- cubic lanthanum boride LaB₆ (Pm-3m): revPBE+U V/N 10 Å³ per atom; vs observed: volume 10.26 Å³/atom (diffraction)
- monoclinic ordered Ga₀.₂₅Al₀.₇₅As (Cm), +3% shear strain between [001] and [010]: HSE06@PBE theoretical band gap Eg 1.7 eV; vs observed: unstrained Ga0.25Al0.75As (alloy, F-43m): band gap 2.0 eV (300 K, indirect, Schottky barrier photoresponse)